Calculated properties

| compound | symmetry | case | theory | result | experiment |
|---|---|---|---|---|---|
| Ti3Te4 | C2/m | at 1.5 GPa | r²SCAN | unit-cell parameter a 14.29 Å; lattice parameter b 3.810 Å; lattice parameter c 7.031 Å; volumetric mass density 6.526 g cm⁻³; average nearest-neighbor distance 2.743 Å; minimum distance from Ti to its nearest neighbors 2.704 Å | - |
| TaSe<sub>5</sub> | Cmcm | +0.5% biaxial strain in the (100) plane | r2SCAN+D3(BJ) | unit-cell parameter a 3.510 Å; lattice parameter b 13.51 Å; lattice parameter c 12.61 Å; volumetric mass density 6.396 g cm⁻³; average nearest-neighbor distance 2.521 Å; minimum distance from Ta to its nearest neighbors 2.603 Å | - |
| Li2InNiF8 | Cmmm | at 3 GPa | HSE06 | unit-cell parameter a 6.425 Å; lattice parameter b 6.453 Å; lattice parameter c 6.242 Å; volumetric mass density 4.356 g cm⁻³; average nearest-neighbor distance 1.906 Å; minimum distance from Ni to its nearest neighbors 1.769 Å | - |
| dimorphite (tetraarsenic trisulfide) | - | - | HSE06+D3 | unit-cell parameter a 9.338 Å; lattice parameter b 8.156 Å; lattice parameter c 10.58 Å; volumetric mass density 3.263 g cm⁻³; average nearest-neighbor distance 2.214 Å; minimum distance from S to its nearest neighbors 2.209 Å | a = 9.12, b = 7.99, c = 10.1 Å (diffraction, on the paper's own axes), density 3.58 g/cm³ (dimorphite) |
| B2 IrAl | Pm-3m | - | r²SCAN | unit-cell parameter a 2.994 Å; volumetric mass density 13.56 g cm⁻³; average nearest-neighbor distance 2.593 Å; minimum distance from Ir to its nearest neighbors 2.593 Å; distance from Ir to its farthest first-shell neighbor 2.593 Å | a = 2.987 Å, density 13.709 g/cm³ (X-ray) |
| Sc<sub>3</sub>Ti<sub>3</sub>FeBiSb | P-6 | - | r²SCAN | unit-cell parameter a 7.353 Å; lattice parameter c 3.951 Å; volumetric mass density 5.970 g cm⁻³; average nearest-neighbor distance 2.742 Å | - |
| SrMnBi<sub>2</sub> | I-4m2 | at 1.5 GPa | PBEsol | unit-cell parameter a 4.467 Å; lattice parameter c 21.92 Å; volumetric mass density 8.510 g cm⁻³; average nearest-neighbor distance 3.018 Å | - |
| carbon disulfide (CS<sub>2</sub>) | Cmce | at 4 GPa | HSE06+D3 | unit-cell parameter a 5.656 Å; lattice parameter b 5.006 Å; lattice parameter c 8.675 Å; volumetric mass density 2.059 g cm⁻³; average nearest-neighbor distance 1.538 Å; minimum distance from S to its nearest neighbors 1.538 Å | CS2 (Cmce): a = 6.344, b = 5.524, c = 8.997 Å (single crystal, 143 K, single-crystal X-ray diffraction, on the paper's own axes); CS2 (Cmce) at ambient pressure: density 1.554 g/cm³ |
| Mn<sub>4</sub>Cu<sub>3</sub>Al | Immm | at 12 GPa | r²SCAN | unit-cell parameter a 3.925 Å; lattice parameter b 3.976 Å; lattice parameter c 11.01 Å; volumetric mass density 8.452 g cm⁻³; average nearest-neighbor distance 2.318 Å; minimum distance from Mn to its nearest neighbors 2.265 Å | - |
| Ba<sub>2</sub>HgSbBi | Cmc2<sub>1</sub> | - | r²SCAN | unit-cell parameter a 4.987 Å; lattice parameter b 18.70 Å; lattice parameter c 8.397 Å; volumetric mass density 6.838 g cm⁻³; average nearest-neighbor distance 3.215 Å; minimum distance from Ba to its nearest neighbors 3.455 Å | - |
| Hf<sub>3</sub>Fe<sub>2</sub>Ni | I4/mmm | - | PBEsol | unit-cell parameter a 4.384 Å; lattice parameter c 18.82 Å; volumetric mass density 12.96 g cm⁻³; average nearest-neighbor distance 2.680 Å | - |
| CaMgV<sub>4</sub>O<sub>10</sub> | Amm2 | - | r²SCAN | unit-cell parameter a 11.14 Å; lattice parameter b 3.694 Å; lattice parameter c 10.44 Å; volumetric mass density 3.311 g cm⁻³; average nearest-neighbor distance 1.812 Å | - |
| Cu<sub>2</sub>In<sub>2</sub>S<sub>3</sub>Te | C2 | at 2 GPa | HSE06 | unit-cell parameter a 12.73 Å; lattice parameter b 5.676 Å; lattice parameter c 5.655 Å; volumetric mass density 5.271 g cm⁻³; average nearest-neighbor distance 2.388 Å; minimum distance from In to its nearest neighbors 2.470 Å | - |
| TiCuAu | P6/mmm | - | r²SCAN | unit-cell parameter a 4.502 Å; lattice parameter c 10.43 Å; volumetric mass density 11.18 g cm⁻³; average nearest-neighbor distance 2.522 Å | - |
| Co<sub>5</sub>Ga<sub>6</sub> | Immm | -2% uniaxial strain along [100] | r²SCAN | unit-cell parameter a 3.935 Å; lattice parameter b 5.625 Å; lattice parameter c 12.06 Å; volumetric mass density 8.867 g cm⁻³; average nearest-neighbor distance 2.420 Å; minimum distance from Ga to its nearest neighbors 2.395 Å | - |
| Al<sub>7</sub>PAs<sub>2</sub>Sb<sub>4</sub> | R3m | at 2 GPa | HSE06 | unit-cell parameter a 4.149 Å; lattice parameter c 71.42 Å; volumetric mass density 4.009 g cm⁻³; average nearest-neighbor distance 2.500 Å; minimum distance from Al to its nearest neighbors 2.354 Å; distance from Al to its farthest first-shell neighbor 2.638 Å | - |
| Sr<sub>2</sub>CuZn<sub>2</sub>Sb<sub>3</sub> | P6<sub>3</sub>/mmc | at 0.5 GPa | r²SCAN | unit-cell parameter a 4.508 Å; lattice parameter c 24.19 Å; volumetric mass density 5.733 g cm⁻³; average nearest-neighbor distance 2.834 Å; minimum distance from Zn to its nearest neighbors 2.703 Å; distance from Zn to its farthest first-shell neighbor 2.780 Å | - |
| silver antimony telluride (AgSbTe<sub>2</sub>) | Cmmm | - | PBEsol | unit-cell parameter a 5.975 Å; lattice parameter b 8.369 Å; lattice parameter c 4.271 Å; volumetric mass density 7.539 g cm⁻³; average nearest-neighbor distance 2.934 Å; shortest distance between silver and a neighbouring atom 2.917 Å | AgSbTe2 (Fm-3m): density 7.12 g/cm³ (X-ray density) |
| C<sub>4</sub>H<sub>10</sub>N<sub>4</sub>Se<sub>2</sub> | P-1 | at 4 GPa | HSE06+D3 | unit-cell parameter a 5.644 Å; lattice parameter b 6.978 Å; lattice parameter c 9.626 Å; volumetric mass density 2.557 g cm⁻³; average nearest-neighbor distance 1.149 Å | - |
| Mg<sub>3</sub>IrO<sub>6</sub> | R-3 | - | r²SCAN | unit-cell parameter a 8.577 Å; lattice parameter c 10.14 Å; volumetric mass density 5.571 g cm⁻³; average nearest-neighbor distance 1.958 Å | - |
| Ni<sub>6</sub>CuGe | P-6m2 | +3% uniaxial strain along [1-100] | PBEsol | unit-cell parameter a 5.065 Å; lattice parameter c 4.008 Å; volumetric mass density 9.302 g cm⁻³; average nearest-neighbor distance 2.443 Å; minimum distance from Ge to its nearest neighbors 2.454 Å; distance from Ge to its farthest first-shell neighbor 2.539 Å | - |
| La<sub>4</sub>IrRh<sub>3</sub>Au<sub>2</sub> | Cm | +0.75% uniaxial strain along [100] | r²SCAN | unit-cell parameter a 8.067 Å; lattice parameter b 7.859 Å; lattice parameter c 7.619 Å; volumetric mass density 10.35 g cm⁻³; average nearest-neighbor distance 2.787 Å; minimum distance from La to its nearest neighbors 2.886 Å | - |
| In<sub>3</sub>Ga<sub>4</sub>Sb<sub>4</sub>As<sub>3</sub> | R3m | +1.2% biaxial strain in the (0001) plane | r²SCAN | unit-cell parameter a 4.384 Å; lattice parameter c 74.08 Å; volumetric mass density 5.394 g cm⁻³; average nearest-neighbor distance 2.612 Å; minimum distance from In to its nearest neighbors 2.635 Å; distance from In to its farthest first-shell neighbor 2.829 Å | - |
| SrNiCuSi | P6<sub>3</sub>mc | +0.8% uniaxial strain along [11-20] | r²SCAN | unit-cell parameter a 4.059 Å; lattice parameter c 10.59 Å; volumetric mass density 5.202 g cm⁻³; average nearest-neighbor distance 2.518 Å; minimum distance from Cu to its nearest neighbors 2.388 Å; distance from Cu to its farthest first-shell neighbor 2.459 Å | - |